First-principles data

Compound & Space group & Case & Functional & Remark & Atomic volume [Å^3/atom] & measured \\
\hline
ordered Zn$_{1.5}$Cd$_{0.5}$AlPN$_4$ & P1, triclinic & - & r²SCAN & - & 10.8 & - \\
MgZn4Se2Te3 & R3m & - & PET-MAD-S 1.6+D3(BJ) (machine-learned potential) & - & 26.5 & - \\
ZnHfBi & P4/nmm & - & HISS & - & 22.2 & - \\
ordered Sr$_{0.5}$Ca$_{0.5}$Br & R-3m, rhombohedral & - & HSE06 & - & 44.1 & - \\
gurimite (Ba$_3$V$_2$O$_8$) & - & at p = 12 GPa & AM05 & - & 13.9 & Ba3V2O8 (R-3m) at ambient pressure: volume = 15.88 Å³/atom (diffraction) \\
Pt1 Ta1 & Pmma, orthorhombic & - & optB86b-vdW & - & 16.2 & - \\
Hg2 Mg1 S3 & Cc, monoclinic & - & r²SCAN & - & 24.8 & - \\
BaMn2PAs & I4mm & - & r²SCAN & doubtful & 19.8 & - \\